Calculations on Mo2ReSe4Te2 (P3m1, trigonal) with HSEsol yield a net magnetic moment of 0.10 μB per atom.
With HSE06 hybrid DFT, we obtain for Sn2Cd2S3Se (R-3m, rhombohedral) a calculated smallest direct gap of 0.817 eV.
Calculations on Ba4SbO6 (R-3c, rhombohedral) with MACE-MPA-0 (machine-learned potential) yield an elastic constant C44 of 24.75 GPa, a Poisson's ratio (Hill average) of 0.295, a longitudinal speed of sound in a polycrystal of 4.191 km/s, a transverse speed of sound in a polycrystal of 2.261 km/s and an elastic Debye temperature of 280.0 K.
With PET-MAD-S 1.6 (machine-learned potential), we obtain for PbFBr (Cmcm, orthorhombic) (started as P21/m) (remark: doubtful: it includes the strain energy of another functional's geometry) an energy relative to the Cmcm structure of 0.03 meV/atom.
Calculations on ordered Mo0.75W0.25S3 (Cm, monoclinic) with DFT-LDA (remark: doubtful: it includes the strain energy of another functional's geometry) yield a formation energy of -0.34 eV per atom.
Calculations on Ni8Pt3Fe (P2/m, monoclinic) with SevenNet-l3i5 (machine-learned potential) yield a lowest optical phonon at the zone centre (negative if imaginary) of 71.85 cm⁻¹.
With r2SCAN meta-GGA, we obtain for ordered CdSe0.5Te0.5 (P-4m2, tetragonal) (+3% uniaxial strain along [100]) a hole mass (harmonic mean over directions) of 0.227 m_e, an energy relative to the unstrained cell of 3.382 meV/atom and a uniaxial stress, positive in tension of 1.202 GPa.
With HSE06 hybrid DFT, we obtain for NiAs-type magnesium telluride (P63/mmc, hexagonal) (-1% uniaxial strain along [11-20]) a volume of 25.9 Å³ per atom. In the lab, unstrained MgTe (P63mc) shows a volume of 33.00 Å³/atom (diffraction).